{"compound": "Co₂Ga₂Ge", "space_group": "P-3m1, #164", "method": "SG4", "mean atomic volume [Å^3/atom]": 13.2}
{"compound": "MgSn2CdTe4", "space_group": "P2/m", "method": "r2SCAN meta-GGA", "mean atomic volume [Å^3/atom]": 29.9}
{"compound": "C₂Cr₃N₂Nb", "space_group": "C2/m, #12", "method": "PET-OMat-S (machine-learned potential)", "mean atomic volume [Å^3/atom]": 9.2}
{"compound": "FeLa₃Sn", "space_group": "P4mm, #99", "method": "DFT (PBEsol)", "mean atomic volume [Å^3/atom]": 27.5}
{"compound": "Si₂Zn₄Zr₃", "space_group": "P-62m, #189", "method": "HSEsol+SOC", "mean atomic volume [Å^3/atom]": 16.2}
{"compound": "As₃Ga₂In₂P", "space_group": "Cc, #9", "system": "P1 atomic arrangement with 58% mixed pairs", "method": "DFT (PBEsol)", "mean atomic volume [Å^3/atom]": 24.7}
{"compound": "face-centered cubic argon", "method": "r2SCAN+D3(BJ)", "mean atomic volume [Å^3/atom]": 37.1}
{"compound": "ZnWSe4", "space_group": "C2/c", "method": "rev-vdW-DF2", "mean atomic volume [Å^3/atom]": 25.3}
{"compound": "Hg₂LaZn", "space_group": "Fm-3m, #225", "method": "r2SCAN meta-GGA", "mean atomic volume [Å^3/atom]": 24.1}
{"compound": "MnNiSi", "space_group": "P6₃/mmc, #194", "method": "r2SCAN meta-GGA", "remark": "doubtful", "mean atomic volume [Å^3/atom]": 12.0}
{"compound": "zinc(II) sulfide (ZnS)", "space_group": "P6₃mc, #186", "experimental value": "volume 19.78 Å³/atom (16-layer polytype, diffraction)", "method": "DFT (PBEsol)", "mean atomic volume [Å^3/atom]": 19.2}
{"compound": "AlCo₅Cu", "space_group": "I4mm, #107", "method": "PET-OMat-S (machine-learned potential)", "mean atomic volume [Å^3/atom]": 11.3}